DFT results

r2SCAN+rVV10 run on HgSO4 (F-43m) finished: V/N = 24.8 Å³ per atom; vs measured: HgSO4 (Pmn21): volume = 12.65 Å³/atom (diffraction)
BLYP run on Sr2Ti2As2OF2 (I4/mmm) finished: V/N = 18.9 Å³ per atom